Calculated properties

Task: estimate the MS2 result for a two-dimensional structure of SnHfTe4.
Answer: density of states within about 0.2 eV of the Fermi level 0.301 states/eV per atom

Task: estimate the DFT-r2SCAN result for CoTi (#221) (biaxial ε∥ = -1.5%, (001) plane).
Answer: density of states within about 0.2 eV of the Fermi level 0.609 states/eV per atom, mean Fermi velocity 4.217 10⁵ m/s, spin polarisation near the Fermi level 64.94 %, largest spin moment on one atom 1.333 μB, energy relative to the unstrained cell 6.571 meV/atom and mean in-plane stress, positive in tension -4.773 GPa

Task: estimate the PW91 result for CoSi2 (#139).
Answer: density of states within about 0.2 eV of the Fermi level 0.388 states/eV per atom, mean Fermi velocity 5.538 10⁵ m/s, shear modulus (Hill average) 71.83 GPa, Young's modulus (Hill average) 188.3 GPa and energy relative to the fluorite structure 347.7 meV/atom
When CoSi2 (Fm-3m) is measured, the Young's modulus is 160 GPa.

Task: estimate the DFT (LDA) result for HfZrGeN (#160) (-3% [0001] uniaxial strain).
Answer: density of states within about 0.2 eV of the Fermi level 0.485 states/eV per atom and mean Fermi velocity 5.364 10⁵ m/s

Q: What does WC give for MoTe2 (#58) (remark: doubtful)?
A: The density of states within about 0.2 eV of the Fermi level is 0.289 states/eV per atom.

Q: What does rev-vdW-DF2 give for MoVTe4 (#187) (lattice fixed to that of TaMoTe4)?
A: The density of states within about 0.2 eV of the Fermi level is 0.277 states/eV per atom, the spin polarisation near the Fermi level is -31.89 % and the largest spin moment on one atom is 0.905 μB.

Task: estimate the optB88-vdW result for ordered NiIn0.5Al1.5 (#42).
Answer: density of states within about 0.2 eV of the Fermi level 0.437 states/eV per atom

Task: estimate the DFT-PBEsol result for CsCl-type AuLi (#221) ([001]–[110] shear strain: +1.2%).
Answer: density of states within about 0.2 eV of the Fermi level 0.245 states/eV per atom, mean Fermi velocity 11.11 10⁵ m/s, energy relative to the unstrained cell 0.331 meV/atom and shear stress 0.606 GPa

Task: estimate the DFT-r2SCAN result for Ni8CO (#123) (FM).
Answer: density of states within about 0.2 eV of the Fermi level 0.951 states/eV per atom, spin polarisation near the Fermi level -62.38 % and largest spin moment on one atom 0.818 μB

Q: What does SCAN give for Co4InBi (P-6m2) (at 6 GPa) (remark: doubtful: the cells may be in different spin or electronic states, so their differences needn't come from the stated change)?
A: The density of states within about 0.2 eV of the Fermi level is 0.722 states/eV per atom, the spin polarisation near the Fermi level is -42.43 % and the largest spin moment on one atom is 1.569 μB.

Task: estimate the r2SCAN+rVV10 result for ScInAsI (#187) (pressure: 2 GPa).
Answer: density of states within about 0.2 eV of the Fermi level 0.495 states/eV per atom

Task: estimate the rSCAN result for LaNiO3 (R-3c).
Answer: density of states within about 0.2 eV of the Fermi level 0.300 states/eV per atom

Task: estimate the DFT-PBEsol result for B2 AuZn (Pm-3m).
Answer: density of states within about 0.2 eV of the Fermi level 0.231 states/eV per atom, mean Fermi velocity 14.85 10⁵ m/s, Drude plasma energy (mean over directions) 9.502 eV and resistivity times mean free path, ρλ (mean over directions) 8.152 10⁻¹⁶ Ω m²

Task: estimate the revPBE result for PtPdTe2 (#164).
Answer: density of states within about 0.2 eV of the Fermi level 0.505 states/eV per atom

Task: estimate the SCAN result for PbHgSeTe (P4/mmm).
Answer: density of states within about 0.2 eV of the Fermi level 0.272 states/eV per atom and mean Fermi velocity 6.832 10⁵ m/s

Q: What does DFT (LDA) give for WZrC2 (#25) (-1% [001] uniaxial strain)?
A: The density of states within about 0.2 eV of the Fermi level is 0.725 states/eV per atom, the mean Fermi velocity is 3.101 10⁵ m/s, the energy relative to the unstrained cell is 1.234 meV/atom and the uniaxial stress, positive in tension is -4.010 GPa.

Task: estimate the WC result for L11 PtCo (R-3m).
Answer: density of states within about 0.2 eV of the Fermi level 1.101 states/eV per atom, mean Fermi velocity 3.799 10⁵ m/s, spin polarisation near the Fermi level -65.82 % and largest spin moment on one atom 1.925 μB
When PtCo (P4/mmm) is measured, the ordered moment is 1.7 μB (powder, for Co, neutron diffraction).

Task: estimate the r2SCAN+rVV10 result for SnInAg2 (#123).
Answer: density of states within about 0.2 eV of the Fermi level 0.308 states/eV per atom and mean Fermi velocity 12.20 10⁵ m/s

Q: What does DFT-PBEsol give for rock salt ZnTe (#225)?
A: The density of states within about 0.2 eV of the Fermi level is 0.492 states/eV per atom and the mean Fermi velocity is 6.647 10⁵ m/s.

Task: estimate the DFT-PBE result for MnHfNi2O6 (#146) (remark: not the ground state).
Answer: density of states within about 0.2 eV of the Fermi level 0.781 states/eV per atom, spin polarisation near the Fermi level -8.28 % and largest spin moment on one atom 1.301 μB

Task: estimate the vdW-DF2 result for CoRu3 (#25).
Answer: density of states within about 0.2 eV of the Fermi level 1.190 states/eV per atom, spin polarisation near the Fermi level -1.23 % and largest spin moment on one atom 0.975 μB

Task: estimate the DFT-PBEsol result for Ti5CN4 (#166) ((0001)-plane biaxial strain: +2%, cell clamped out of plane).
Answer: density of states within about 0.2 eV of the Fermi level 0.394 states/eV per atom, energy relative to the unstrained cell 15.67 meV/atom and mean in-plane stress, positive in tension 12.95 GPa

Q: What does MS2 give for A7 Sb (remark: doubtful)?
A: The density of states within about 0.2 eV of the Fermi level is 0.090 states/eV per atom.

Q: What does DFT-PBEsol give for SnCuSc2N4 (#187)?
A: The density of states within about 0.2 eV of the Fermi level is 0.422 states/eV per atom.